Formula & Symmetry & Case & Theory & Remark & Calculated band-gap energy [eV] & measured \\
\hline
CaAuAs & P$\bar{6}$m2, hexagonal & uniaxial strain ε = +1.2% along [1$\bar{1}$00] & HSE06 & - & 0.0 & - \\
CuAg$_{3}$Hg$_{2}$Si$_{2}$S$_{8}$ & P1, triclinic & 0.5 GPa & GW (G0W0 from r2SCAN) & - & 1.3 & - \\
C$_{4}$H$_{12}$CuN$_{2}$O$_{4}$ & P2$_{1}$/c, monoclinic & - & GW (G0W0 from r2SCAN) & - & 5.1 & - \\
OsTlCl$_{6}$ & R$\bar{3}$m, rhombohedral & - & HSE06 & - & 1.9 & - \\
Ba2CoZnO2S2 & P3m1 & +3.6% biaxial strain in the (0001) plane, other dimensions held & PBEsol+DMFT & - & 2.0 & - \\
NaRhS2 & P-3m1 & - & r2SCAN+SOC & - & 1.2 & - \\
open-framework silicon (Si24) & - & +3.38% shear deformation between [010] and [100] & AM05 & - & 0.4 & unstrained Si (Cmcm): band gap = 1.29 eV (powder, optical absorption edge) \\
Sn$_{2}$Pb$_{2}$SeTe$_{3}$ & I4/mmm, tetragonal & - & r²SCAN & - & 0.0 & - \\
Pb$_{3}$Hg$_{3}$S$_{2}$Te$_{4}$ & P4mm, tetragonal & - & WC & - & 0.0 & - \\
monoclinic P2TeSeS & C2/m, No. 12 & - & rev-vdW-DF2 & - & 0.5 & - \\
ScCl3 & C2/m & at 2 GPa & HSE06+D3(BJ) & - & 4.3 & - \\
1T-vanadium ditelluride & - & -1.5% (0001) biaxial strain & MS0 & - & 0.0 & - \\
SrCu$_{2}$GeS$_{4}$ & I$\bar{4}$2m, tetragonal & - & AK13 & - & 1.6 & SrCu2GeS4 (trigonal): band gap = 2.8 eV \\
dolomite (CaMgC$_{2}$O$_{6}$) & - & - & GW (G0W0 from r2SCAN) & - & 8.7 & - \\
SnSiSSe$_{3}$ & P2$_{1}$/m, monoclinic & - & r2SCAN+D3(BJ) & - & 0.8 & - \\
In$_{3}$AlO$_{6}$ & Cmc2$_{1}$, orthorhombic & in the Lu$_{3}$AlO$_{6}$ lattice & M06-SX & - & 2.1 & - \\
Ba2Na4Sn2SeS5Te2 & Cm & - & M06-SX & - & 3.2 & - \\
RbMnSb & P4/nmm, tetragonal & in the RbMnBi lattice & HSE06 & - & 1.6 & - \\
triclinic Ga4TeSeS2 & P1, No. 1 & - & r2SCAN+D3(BJ) & - & 1.4 & - \\
MgErCu2 & Fm-3m & - & HSE06 & not the ground state & 0.0 & - \\
PbZnSe$_{2}$ & Pmmn, orthorhombic & - & HSE06 & doubtful: the k-points may have missed a band edge, or a crossing of bands & 0.7 & - \\
Nb$_{5}$V$_{2}$ & I4/mmm, tetragonal & - & LDA & - & 0.0 & - \\
Ti$_{3}$NbCu$_{2}$ & P4/mmm, tetragonal & - & vdW-DF-C09 & - & 0.0 & - \\
Mo$_{2}$Al$_{3}$ & I4/mmm, tetragonal & -2.4% (001) biaxial strain & OFR2 & - & 0.0 & - \\
Ba$_{4}$Pd$_{2}$Au & R$\bar{3}$m, rhombohedral & - & r²SCAN & - & 0.0 & - \\
SrMg$_{2}$Pd & Cmcm, orthorhombic & in the SrMg$_{2}$Cu lattice & LDA & - & 0.0 & - \\
RbNa$_{2}$Tl$_{3}$I$_{6}$ & C2/m, monoclinic & - & DD-r2SCANH & - & 4.4 & - \\
Ga$_{2}$Al$_{5}$Sb$_{7}$ & R3m, rhombohedral & -1% (0001) biaxial strain & vdW-DF2 & - & 0.5 & - \\
In$_{2}$Te$_{2}$ClBr & Cm, monoclinic & - & revM06 & - & 3.7 & - \\
tellurium dioxide (TeO$_{2}$) & P$\bar{4}$2$_{1}$m, tetragonal & - & HSE06+D3(BJ) & - & 3.9 & TeO2 (amorphous): optical gap = 3.37 eV \\
Cu3NS4 & I-42m & on the lattice of Cu3BS4 & PBEsol & - & 0.0 & - \\
TaPt$_{3}$ & Fm$\bar{3}$m, cubic & - & HSE06 & - & 0.0 & - \\